Computed values

r2SCAN predicts that GdPd6Pt [Fm-3m] (remark: the magnetic order is undecided) has a total magnetic moment per atom of 0.9 μ_B/atom. r2SCAN predicts that beta-TiLi2O3 [C2/c] has a total magnetic moment per atom of 0.0 μ_B/atom. HSE06 gives Dy2GeI2 [P-3m1] (remark: 4f levels left out) a calculated band gap Eg of 0.4 eV. r2SCAN predicts that tetragonal ReMoB [P4/mbm] has a shear modulus μ of 171 GPa and an E of 441 GPa. r2SCAN gives tetragonal Mn6YLaSi5 [I4mm] a theoretical density of 5.13 g/cm^3, an energy above the convex hull of competing phases of 64 meV atom⁻¹, an energy of cohesion of 4.41 eV/atom and a density of states at the Fermi level of 0.50 per eV per atom. r²SCAN+U gives Cd3CoO5 [P4/nmm] a total magnetic moment per atom of 0.0 μ_B/atom. r²SCAN+rVV10 gives Na2CdSe2 [P212121] a total magnetic moment per atom of 0.0 μ_B/atom. HSE06 predicts that orthorhombic PtRb2As2 [Cmcm] has a formation energy per atom of -0.3 eV/atom. PBE0 gives PbFCl-type BaClF a mean atomic volume of 24 Å³/atom. As measured, it has a volume of 23.56 Å³/atom (diffraction). r2SCAN gives monoclinic TaTiAlO6 [Cm] a total magnetic moment per atom of 0.0 μ_B/atom. PBE0 predicts that orthorhombic Li2CO3 [Cmc2_1] has a calculated direct gap Eg^dir of 8.31 eV, a theoretical density of 2.15 g/cm^3 and an energy above the convex hull of competing phases of 29 meV atom⁻¹. Experimentally, Li2CO3 (C2/c) has an optical gap of 7.5 eV (roughly, between 7.1 and 7.6 eV by the onset's assumed shape, at 295 K, by reflection electron energy loss spectroscopy). Experimentally, Li2CO3 (monoclinic, C2/c) has a density of 2.11 g/cm³. r2SCAN gives tetragonal Ru2SiB2 [I4/mmm] a formation energy per atom of -0.1 eV/atom. r²SCAN+U+rVV10 predicts that tetragonal CrRbCl3 [I4/mcm] has a largest atomic magnetic moment of 3.47 μB, a saturation magnetic polarisation Js of 0.38 T, an unsigned degree of spin polarisation at EF of 100 % and a ferromagnetic stabilization energy relative to the lowest competing magnetic order of 10 meV per magnetic atom. HSE06 predicts that tetragonal GaLiSi2N4 [I-4] has a calculated direct gap Eg^dir of 4.87 eV, a theoretical density of 4.00 g/cm^3 and an energy above the convex hull of competing phases of 25 meV atom⁻¹. r2SCAN predicts that orthorhombic AlZr2 [Cmmm] has a mean atomic volume of 21 Å³/atom. HSEsol predicts that MgZn2P2 [F-43m] has a mean atomic volume of 19 Å³/atom. r²SCAN+U predicts that Mn2TiRuO6 [R3] has a theoretical density of 5.40 g/cm^3 and an energy above the convex hull of competing phases of 47 meV atom⁻¹. PBE with spin-orbit coupling, self-consistent gives rhombohedral TcMnO3 [R-3] a MCA constant K calculated self-consistently with PBE of 1.88 MJ/m³ and a magnetic anisotropy energy (MAE) per magnetic atom from self-consistent PBE calculations of 0.333 meV. r2SCAN gives monoclinic GdNaRb2Cl6 [P2_1/c] a theoretical density of 3.11 g/cm^3, an energy above the convex hull of competing phases of -1 meV atom⁻¹ and an energy of cohesion of 3.85 eV/atom. PBEsol gives cubic SnLiNa2 [F-43m] a mean atomic volume of 24 Å³/atom. PBE predicts that hexagonal SnAuK [P6_3/mmc] has a mean atomic volume of 34 Å³/atom. PBE gives orthorhombic AlB3O6 [I2_12_12_1] a theoretical density of 1.38 g/cm^3, an energy above the convex hull of competing phases of 48 meV atom⁻¹ and an energy of cohesion of 6.59 eV/atom. PBEsol+DMFT at 600 K with a fixed double counting gives hexagonal Cr2TiHfGe2 [P-62m] (double counting: fixed, kelvin: 600) a magnetic-ion share of the DMFT DOS at the gap edge where that share is smaller (0 if gapless or if a wide band sets the gap) of 0.0 %. GW (G0W0 from r²SCAN) gives orthorhombic YLiSiSe4 [Ama2] a calculated band gap Eg of 3.0 eV.